{"formula": "MnFeSe2", "sg": "P-4m2", "xc": "r²SCAN+D3(BJ)", "density of states N(E) averaged over approximately EF ± 0.2 eV [states/eV per atom]": 0.474, "mean magnitude of the group velocity on the Fermi surface [10⁵ m/s]": 3.649, "near-EF spin polarization [%]": 0.93, "largest local spin magnetic moment μ_spin [μ_B]": 2.773}
{"formula": "ScTi2NiO6", "sg": "R3", "xc": "SevenNet-0 (machine-learned potential)", "average volume per atom [A^3/atom]": 10.8}
{"formula": "Mn2Ir4GaAl", "sg": "P4/mmm", "xc": "DFT (LDA)", "lowest zone-centre optic mode frequency (negative when imaginary) [cm⁻¹]": 82.83}
{"formula": "Pt2NiAgCu8", "sg": "P2/m, #10", "xc": "EAM (force field)", "remark": "without LO-TO splitting", "maximum zone-center phonon frequency (no LO-TO splitting) [cm⁻¹]": 268}
{"formula": "Hf3Zr3GeSi2", "sg": "P-62m", "xc": "DFT (LDA)", "heat of formation [eV per atom]": -0.69}
{"formula": "Hf2Ag2ZnF14", "sg": "C2/m, #12", "case": "at 7.5 GPa", "xc": "DFT-HSE06", "calculated minimum vertical band gap [eV]": 1.484}
{"formula": "C5H4N2Se2", "sg": "P21/m", "case": "-1% biaxial strain in the (010) plane", "xc": "r²SCAN+D3(BJ)", "length of lattice vector a [Å]": 6.740, "b lattice parameter [Å]": 5.655, "c [Å]": 8.119, "D_calc [g/cc]": 2.751, "average nearest-neighbor distance ⟨dNN⟩ [Å]": 1.258, "minimum first-shell distance around H [Å]": 1.027}
{"formula": "Ir7Cd", "sg": "Fm-3m, #225", "case": "on the lattice of Ir7Ga", "xc": "DFT-r2SCAN", "B0 [GPa]": 384}
{"formula": "WRh3", "sg": "P6_3/mmc, #194", "xc": "PET-MAD-S 1.6 (machine-learned potential)", "average volume per atom [A^3/atom]": 14.1, "observed": "volume = 14.00 Å³/atom (diffraction)"}
{"formula": "Mg4Rh2PtAu", "sg": "R-3m, #166", "case": "+1% biaxial strain in the (0001) plane, other dimensions held", "xc": "MS0", "calculated band gap [eV]": 0.00}
{"formula": "Zn2TeSO8", "sg": "P-4m2", "xc": "DFT-PBEsol", "calculated minimum vertical band gap [eV]": 2.306}
{"formula": "MgCu2-type NpNi2", "xc": "DFT-PBEsol", "net spin moment [μB/atom]": 1.21, "observed": "saturation moment per atom = 0.333 μB (cubic Laves phase (MgCu2 type), magnetization)"}
{"formula": "Nb6MoPd", "sg": "I4/mmm, #139", "case": "-0.5% biaxial strain in the (110) plane", "xc": "SOGGA", "density of states N(E) averaged over approximately EF ± 0.2 eV [states/eV per atom]": 0.769}
{"formula": "V7Cu", "sg": "I4/mmm, #139", "xc": "PBEsol+DMFT", "largest persistent d-electron local moment in the paramagnet [μ_B]": 0.311, "largest unscreened (instantaneous) d-shell local moment [μ_B]": 1.945, "QP mass enhancement": 1.340}
{"formula": "Na2LiTiCl6", "sg": "P-3m1, #164", "xc": "DFT-r2SCAN", "heat of formation [eV per atom]": -1.94}
{"formula": "GaAl4N2As3", "sg": "I-4m2, #119", "xc": "DFT-HSE06", "lowest zone-centre optic mode frequency (negative when imaginary) [cm⁻¹]": 69.66}
{"formula": "MgZrS2", "sg": "P6_3/mmc, #194", "case": "on the lattice of MgZrSe2", "xc": "DFT-PBEsol", "polycrystalline shear modulus in the Voigt-Reuss-Hill approximation [GPa]": 42.74, "polycrystalline Young's modulus (Hill) [GPa]": 102.1, "C11 [GPa]": 111.6, "C12 [GPa]": 19.79, "C13 [GPa]": 26.09}
{"formula": "InSiS3", "sg": "P-31m", "case": "+2% uniaxial strain along [1-100]", "xc": "r²SCAN+D3(BJ)", "strain energy [meV/atom]": 2.951, "σ_uniaxial (tensile > 0) [GPa]": 2.170}
{"formula": "La4Ni8AgPtSb6", "sg": "I-42m, #121", "xc": "SevenNet-0 (machine-learned potential)", "average volume per atom [A^3/atom]": 19.8}
{"formula": "CdHgMn2S4", "sg": "I-42m", "xc": "DFT-r2SCAN", "net spin moment [μB/atom]": 1.25}
{"formula": "Nb4W2Mo3", "sg": "P-3m1, #164", "case": "-0.5% biaxial strain in the (0001) plane", "xc": "DFT-r2SCAN", "calculated band gap [eV]": 0.00}
{"formula": "ordered ZrS0.5Se1.25Te0.25", "sg": "P3m1, #156", "case": "+1.5% biaxial strain in the (0001) plane", "xc": "r²SCAN+D3(BJ)", "εzz (z normal to the (0001) plane) [%]": -0.732}
{"formula": "Be2Ge", "sg": "Fm-3m, #225", "xc": "rSCAN", "remark": "doubtful: it includes the strain energy of another functional's geometry", "heat of formation [eV per atom]": 0.22}
{"formula": "KPF6", "sg": "R-3, #148", "case": "+3.6% shear strain between [0001] and [11-20]", "xc": "DFT-HSE06", "calculated band gap [eV]": 9.74}
{"formula": "NbRuO4", "sg": "Cmmm, #65", "case": "on the lattice of NbGeO4", "xc": "LAK", "calculated band gap [eV]": 0.00}
{"formula": "Ba4SbBr5", "sg": "C2/m, #12", "xc": "DFT-PBEsol", "average volume per atom [A^3/atom]": 38.9}
{"formula": "C4H12Br4FeAs", "sg": "F-43m, #216", "case": "at 3 GPa", "xc": "HSEsol", "net spin moment [μB/atom]": 0.23}
{"formula": "C52H46O4", "sg": "P-1", "case": "at 3 GPa", "xc": "rVV10", "length of lattice vector a [Å]": 8.239, "b lattice parameter [Å]": 8.834, "c [Å]": 11.33, "D_calc [g/cc]": 1.500, "average nearest-neighbor distance ⟨dNN⟩ [Å]": 1.134, "minimum first-shell distance around H [Å]": 0.998, "observed": "C52H46O4 (P-1): a = 8.924, b = 9.155, c = 11.963 Å (single crystal, 100 K, single-crystal X-ray diffraction, on the paper's own axes)"}
{"formula": "ordered BaSrSi0.5Ge0.5", "sg": "P-4m2, #115", "xc": "DFT-r2SCAN", "length of lattice vector a [Å]": 5.551, "c [Å]": 7.849, "D_calc [g/cc]": 3.780, "average nearest-neighbor distance ⟨dNN⟩ [Å]": 3.393}
{"formula": "MnRhCoAl", "sg": "F-43m, #216", "xc": "DFT (LDA)", "density of states N(E) averaged over approximately EF ± 0.2 eV [states/eV per atom]": 0.501, "mean magnitude of the group velocity on the Fermi surface [10⁵ m/s]": 1.655, "near-EF spin polarization [%]": 89.10, "largest local spin magnetic moment μ_spin [μ_B]": 2.830}
{"formula": "Co2O3", "sg": "Ia-3, #206", "xc": "DFT-HSE06", "calculated minimum vertical band gap [eV]": 3.011}
{"formula": "Ge2Si7C", "sg": "Imm2, #44", "case": "+4.5% shear strain between [010] and [100]", "xc": "DFT-PBEsol", "calculated band gap [eV]": 0.00}